DFT results

In experiments on MgCu2 (Fd-3m), the Debye temperature is 332 K (C15). Within revPBE, MgCu2 in Fd-3m is found to have a longitudinal speed of sound of 4.89 km/s, a transverse speed of sound of 2.54 km/s and a Debye temperature of 342 K.
Within BEEF-vdW, LaAuSb$_2$ in P4/nmm, No. 129 is found to have a longitudinal speed of sound of 3.25 km/s, a transverse speed of sound of 1.70 km/s and a Debye temperature of 187 K.
Measurements on Li (Im-3m) find a longitudinal speed of sound of 5.27 km/s (polycrystal, 295 K, ultrasonic pulse-echo), a transverse speed of sound of 2820 m/s (at 12 MHz) and a Debye temperature of 344 K (low-temperature value). Within AM05, Li in Im$\bar{3}$m, No. 229 is found to have a longitudinal speed of sound of 5.85 km/s, a transverse speed of sound of 2.79 km/s and a Debye temperature of 300 K.